How well do first-principles methods describe CePd2Al3 (P6/mmm)?

Volume. Measurements give 18.08 Å³/atom (diffraction). Calculations give 18.12 Å³/atom with r2SCAN.

Lattice constant a. In the lab it is 5.452 Å (diffraction). Calculations give 5.381 Å with PBEsol.

Lattice constant c. In the lab it is 4.213 Å (diffraction). Calculations give 4.202 Å with PBEsol.

Band gap. Experiment gives 0 eV (a metal, no gap). Calculations give 0.00 eV with r2SCAN.